With r2SCAN+rVV10, we obtain for S₂SeTeTi₂ [P3m1] (remark: without LO-TO splitting) a highest optical phonon frequency at Γ of 370 cm⁻¹.

Calculations on AuCuGa₂Se₄ [I4̄] with r2SCAN yield a volume per atom of 23.1 A^3/atom.

With r2SCAN, we obtain for NbW₇ [P4/mmm] an electron-phonon resistivity at 300 K of 5.5 micro-ohm cm.

Calculations on As₂LaNi₂ [Fmmm] with PBEsol+DMFT yield a maximum PM-phase persistent d-shell moment of 0.059 Bohr magnetons, a max. instantaneous d moment of 0.974 Bohr magnetons and a quasiparticle mass renormalization of 1.196.

Calculations on Cd3Pt4Al [I4/mmm] with PBEsol yield a C33 of 242.3 GPa, a C44 of 71.13 GPa, a Hill-averaged Poisson ratio of 0.342, a longitudinal wave speed c_L in a polycrystal of 4.189 km s⁻¹, a v_t (polycrystal) of 2.051 km s⁻¹ and an elastic Debye temperature θ_D of 271.8 K.

With PBEsol, we obtain for Na₂Pb₂S₃ [C2/m] (+0.75% axial strain in the [001] direction) an E(ε) − E(0) of 0.137 meV/atom and a σ (uniaxial, tension positive) of 0.208 GPa.

Calculations on B₈CaNb₂Sr [Immm] with PBEsol yield an elastic Debye temperature θ_D of 871.8 K.

Calculations on Cl₄InNaRb₂ [P2/m] with PBEsol yield a volume per atom of 30.8 A^3/atom.

Calculations on AuCaY₂Zn₂ [I4mm] with r2SCAN yield a volume per atom of 23.2 A^3/atom.

Calculations on BeBrCl₃Cu₂ [Cm] (-0.8% isotropic strain within the (010) plane) with GFN1-xTB (tight binding) yield a minimum optical phonon frequency ω_min at the Γ point (imaginary modes negative) of 65.09 cm⁻¹.

With PBEsol, we obtain for AlO₄VZn [Imma] a longitudinal wave speed c_L in a polycrystal of 7.895 km s⁻¹, a v_t (polycrystal) of 4.108 km s⁻¹ and an elastic Debye temperature θ_D of 637.0 K.

Calculations on B₂CaO₆Zr [R3̄c] with LDA yield a calculated VBM–CBM gap of 4.50 eV.

With r2SCAN, we obtain for Br₄Rb₂Se [I4/mmm] a minimum optical phonon frequency ω_min at the Γ point (imaginary modes negative) of 27.24 cm⁻¹.

With PBEsol, we obtain for YAu2Cd [Fm-3m] a ΔH_f of -0.71 eV per atom.

Calculations on TaPt [P4/mmm] with r2SCAN+rVV10 yield a volume per atom of 16.0 A^3/atom.

Calculations on half-Heusler GePdZr with HSE06 yield a calculated VBM–CBM gap of 0.91 eV.

Calculations on KLiZrF6 [P312] with HSE06 yield a calculated VBM–CBM gap of 9.49 eV.

With BEEF-vdW, we obtain for LaNi₂P₂ [I4/mmm] a volume per atom of 15.6 A^3/atom. Experiment gives LaNi2P2 (I4/mmm) a volume of 15.47 Å³/atom (diffraction).

With PBEsol, we obtain for Al₂As₅Ga₃ [Imm2] a volume per atom of 22.7 A^3/atom.

Calculations on Mg₄N₆PSb [Cm] with r2SCAN yield a ΔH_f of -0.80 eV per atom.

Calculations on GaNiPdZr [F4̄3m] (in the unit cell of ZrPdNiSn) with HSEsol (remark: doubtful: the cells may be in different spin or electronic states, so their differences needn't come from the stated change) yield a density of states N(E) averaged over approximately E_F ± 0.2 eV of 0.532 states/eV per atom.

Calculations on CuInMgS₄Zn [I4̄] with LDA yield a longitudinal wave speed c_L in a polycrystal of 5.275 km s⁻¹, a v_t (polycrystal) of 2.561 km s⁻¹ and an elastic Debye temperature θ_D of 315.0 K.

With PBEsol+D3(BJ), we obtain for HgZn3S4 [Cm] (at 1.5 GPa) a volume per atom of 19.7 A^3/atom.

Calculations on PdY [Cmcm] with PBEsol yield a volume per atom of 21.6 A^3/atom.

With WC, we obtain for tetragonal perovskite O₃PbTi (+1.5% strain along the [110] axis, no transverse cell relaxation) (remark: doubtful: it relaxed to a cell whose proportions differ from the given one's by over 8%) a calculated minimum direct energy gap of 1.914 eV.

Calculations on half-Heusler AsCoZr with LDA yield a C44 of 88.04 GPa, a Hill-averaged Poisson ratio of 0.275, a longitudinal wave speed c_L in a polycrystal of 6.179 km s⁻¹, a v_t (polycrystal) of 3.440 km s⁻¹ and an elastic Debye temperature θ_D of 456.6 K.

With PBEsol, we obtain for AlNb₂Ta [P4/mmm] a volume per atom of 17.1 A^3/atom.

With HSE06+D3(BJ), we obtain for cinnabar (HgS) [P3221] (+3% biaxial strain in the (0001) plane, other dimensions held) a calculated VBM–CBM gap of 2.40 eV. When unstrained HgS (red HgS, P3121) is measured, the band gap is 2.1 eV.

Calculations on Ga₃LaPt [I4mm] with rev-vdW-DF2 yield a density of states N(E) averaged over approximately E_F ± 0.2 eV of 0.440 states/eV per atom.

Calculations on CdPb₄S₃Se₂ [I4mm] with TASK yield a reciprocal of the direction-averaged inverse hole effective mass of 0.290 mₑ.

Calculations on BaMgSc₂ [Fm3̄m] with HSE06 yield a volume per atom of 29.7 A^3/atom.

With LDA, we obtain for S₃Ti [Cmcm] (-1.5% isotropic strain within the (010) plane) a minimum optical phonon frequency ω_min at the Γ point (imaginary modes negative) of 37.90 cm⁻¹.